formula	space group	method	result	observed
Cs3Te18Tm11	C2/m	r2SCAN+rVV10	effective hole mass parallel to b 0.43 m0; hole mass along an axis tilted 11° from [10−1] 0.58 m0; hole mass along an axis tilted 5° from [101] 2.4 m0	-
Mg8Rh2Bi3	Cmmm	r²SCAN	E_form -0.23 eV per atom	-
CaIr2GaSi	P4/nmm	r²SCAN	unscreened Drude plasma energy 4.20 eV; smallest principal Drude plasma energy ħω_p 3.87 eV; position of the lowest plasmon resonance 18.87 eV; solar absorptivity of the opaque material 42 %; luminous transmittance of a 10 nm thick film 25 %; energy width ΔE of the hyperbolic window 0.00 eV	-
ZrZn2Sn	P4/mmm	r²SCAN	Sn 5p electron count per atom (filled states) 3.3; occupied Sn 5p band center relative to the Fermi level -3.87 eV	-
AsBFH4NO4	Cc	r2SCAN+rVV10	calculated energy gap 5.49 eV	-
BaBi3	Pm-3m	r2SCAN+rVV10	interband part of Im ε(ω) at a photon energy of 3 eV 6.8; interband part of Im ε(ω) at a photon energy of 5 eV 4.0	-
La15Mg4Al	P4/mmm	r²SCAN	La 5d electron count per atom (filled states) 2.4; occupied La 5d band center relative to the Fermi level -1.01 eV; La 4f electron count per atom (filled states) 0.1; occupied La 4f band center relative to the Fermi level -0.65 eV; Al 3p electron count per atom (filled states) 2.1; occupied Al 3p band center relative to the Fermi level -1.29 eV	-
Co2K2Na4O5	P4_2/mnm	r2SCAN+U	atomic volume 15.7 Å³/atom	volume = 15.95 Å³/atom (diffraction)
Li2PaSe6Y2	C2/m	r2SCAN+rVV10	hole mass along an axis tilted 12° from [10−1] 37 m0	-
Al7LaNi5	Imm2	r²SCAN	NN Ni–Al separation 2.44 Å; closest Al–Al contact distance 2.63 Å; NN La–Al separation 2.90 Å	-
Pd3Pt4Zn2	C2/m	r²SCAN	worst-axis ρ_0λ 16.9 ×10⁻¹⁶ Ω m²	-
BiPr	P4/mmm	r2SCAN+rVV10	atomic volume 30.9 Å³/atom	-
Pu3F8	Pm-3m	r²SCAN	DOS at E_F with SOC 0.78 per eV per atom	-
PbTiO3	R-3c	r²SCAN	valence-band separation E_v1 − E_v2 0.47 eV	-
AgMgZn3	P2_1/m	r²SCAN	unscreened plasma frequency 6.26 eV; root mean square (RMS) electron velocity on the Fermi surface 9.29 ×10⁵ m/s; ρ_0 × λ 12.7 ×10⁻¹⁶ Ω m²; plasma frequency along the direction where it is lowest 5.29 eV; maximum plasma energy ħω_p 6.82 eV; ρλ product along the best axis 11.5 ×10⁻¹⁶ Ω m²	-
CaMg2Pd2Sn2	R-3m	r²SCAN	CIE 1976 lightness 70; redness (a*) 18; CIELAB b* 18; metric chroma C*_ab 26	-